Sb2S3, sheet, -0.5% biaxial strain in its plane by GGA-PBEsol => strain energy 0.443 meV per atom, avg. in-plane σ2D (tension > 0) -0.527 N/m
MgCrO4 (magnesium chromate) (Cmcm), uniaxially strained by +2% along [001] by PET-OMAD-S (machine-learned potential) => strain energy 1.204 meV per atom, uniaxial normal stress (compression negative) 1.559 GPa
anatase TiO2 (I41/amd), -3% biaxial strain in the (110) plane by LDA (remark: doubtful) => hole conductivity effective mass (directional harmonic mean) 1.328 m₀; vs experiment: unstrained TiO2 (anatase, I41/amd): hole mass = 0.8 m_e (298 K)
Rb2ZrWCl6 (P-3m1), on the lattice of Cs2ZrWCl6 by HSE06@PBE => theoretical E_gap 0.85 eV
Au2Cu2In3Sn (Pmm2), under biaxial strain of +2% in the (010) plane by PET-OMat-S (machine-learned potential) => strain energy 2.795 meV per atom, avg. in-plane stress (+ = tension) 0.911 GPa
Ca5Mn17Sn8 (Amm2) by GGA-PBE => enthalpy of formation 0.06 eV atom⁻¹
CCr3Hf2N4 (R-3m), lattice fixed to that of Hf2Ti3CN4 by GGA-PBEsol => net magnetization 0.79 μB per atom
Cd4SSeTe2 (P3m1), P3m1 order with 30% unlike pairs by SevenNet-l3i5 (machine-learned potential) => volume 32.1 Å^3/atom
ordered Mg0.5Zn0.5Se0.25Te0.75 (Fmm2), uniaxially strained by -1.5% along [100] by r²SCAN => a-axis lattice constant 8.535 angstrom, lattice parameter b 8.724 angstrom, c lattice constant 12.51 angstrom, mass per unit volume 4.572 g/cm3, avg. NN distance rNN 2.577 angstrom, minimum first-shell distance around Zn 2.497 angstrom
ordered Cd0.5Zn0.5Te (R3m) by SevenNet-0+D3(BJ) (machine-learned potential) => volume 31.3 Å^3/atom
BaPbZr2O6 (Pmm2) by GGA-PBEsol (remark: doubtful) => hole conductivity effective mass (directional harmonic mean) 1.697 m₀
KYAlTaO6 (P4mm) by GGA-PBE (remark: doubtful) => electron effective mass 0.42 m₀
hexagonal silver oxide (P-3m1), uniaxially strained by +1% along [11-20] by GGA-PBEsol => density of states at the Fermi energy 0.674 states/eV per atom, mean carrier speed at the Fermi energy 3.670 10⁵ m/s, strain energy 0.116 meV per atom, uniaxial normal stress (compression negative) 0.452 GPa
WS2 (tungsten disulfide), two-dimensional (2D) nanosheet, uniaxial ΔL/L0 = -0.75% along the in-plane direction orthogonal to a shortest lattice vector by GGA-PBEsol => work function Φ 5.70 eV
S (sulfur) (Pbam), +2% strain along [001], no Poisson relaxation by PBE+D3(BJ) (remark: doubtful) => strain energy 5.512 meV per atom
AsBiGeTe4 (I-4m2) by GGA-PBEsol (remark: doubtful) => density of states within about 0.2 eV of the Fermi energy 0.321 states/eV per atom
ordered Ga0.25Al0.75As0.75Sb0.25 (Pmm2) by GGA-PBEsol (remark: without LO-TO splitting) => highest Γ-point phonon frequency 369 cm^-1
ordered SnS1.25Se0.75 (P3m1) by MACE-MPA-0+D3(BJ) (machine-learned potential) (remark: without LO-TO splitting) => highest Γ-point phonon frequency 337 cm^-1
MnV2O6 (manganese metavanadate) (C2/m) by PBE+U => net magnetization 0.56 μB per atom
CoPt3Sn4 (R3m) by GGA-PBEsol => density of states at the Fermi energy 0.509 states/eV per atom
SnSi5C2Ge4 (Pm), -1.5% biaxial strain in the (001) plane by GGA-PBEsol (remark: doubtful) => strain energy 4.816 meV per atom
ordered InP0.5As0.5 (P-4m2), under +2.25% shear between [001] and [100] by r²SCAN (remark: without LO-TO splitting) => highest Γ-point phonon frequency 300 cm^-1
HfO8Si2Sn (P2) by r²SCAN => mean distance between the tin site and the 6 closest atoms 2.047 angstrom
Ga2O6Zn3 (R3m), under +3% shear between [11-20] and [1-100] by GGA-PBE => theoretical lowest direct band-gap energy E_dir 0.844 eV
Cd2IP (P3m1), uniaxially strained by +3% along [11-20] by LDA (remark: without LO-TO splitting) => highest Γ-point phonon frequency 309 cm^-1
Zn2Sc3AlO8 (R-3m), +1% biaxial strain in the (0001) plane by GGA-PBEsol => strain energy 2.117 meV per atom, avg. in-plane stress (+ = tension) 3.259 GPa
SrFeO2 (P4/mmm) by GGA-PBE => net magnetization 0.74 μB per atom
Co3Sn2S2 (R-3m), +4.5% biaxial strain in the (10-10) plane by GGA-PBE => net magnetization 0.14 μB per atom; vs experiment: unstrained Co3Sn2S2 (R-3m): saturation moment per atom = 0.1314 μB (single crystal, magnetisation)
ordered In0.5Ga1.5BAs3 (P3m1) by PET-OMAD-S (machine-learned potential) => lowest optical phonon frequency at Γ (imaginary shown as negative) 33.00 cm^-1
Zn2SSe (P3m1) by HSE06@PBE => theoretical lowest direct band-gap energy E_dir 2.408 eV
Br3CsCu2 (Cmcm) by GGA-PBEsol => electron effective mass 0.30 m₀
MnTe2 (manganese ditelluride) (Pa-3) by LDA => density of states within about 0.4 eV of the Fermi energy 1.089 states/eV per atom, spin polarisation of the electronic states near the Fermi level -42.73 %, max. atomic spin moment ms 2.651 μB; vs experiment: ordered moment = 4.28 μB (for Mn, at 4 K)